{"compound": "LiTaO3", "space_group": "No. 221", "method": "r2SCAN meta-GGA", "volume per atom [Å³ per atom]": 12, "observed": "LiTaO3 (R3c): volume = 10.56 Å³/atom (diffraction)"}
{"compound": "AlInGa4As6", "space_group": "Cm", "system": "+2.4% biaxial strain in the (001) plane", "method": "MACE-MPA-0 (machine-learned potential)", "remark": "without LO-TO splitting", "ω_max(Γ) [cm^-1]": 317}
{"compound": "ordered ZnS0.75Se0.25", "space_group": "No. 6", "method": "GGA-PBEsol", "total (electronic + ionic) dielectric constant": 9}
{"compound": "Ag4In", "space_group": "No. 187", "method": "SevenNet-l3i5 (machine-learned potential)", "frequency of the lowest Γ-point optical mode (negative values denote imaginary frequencies) [cm^-1]": 16.63}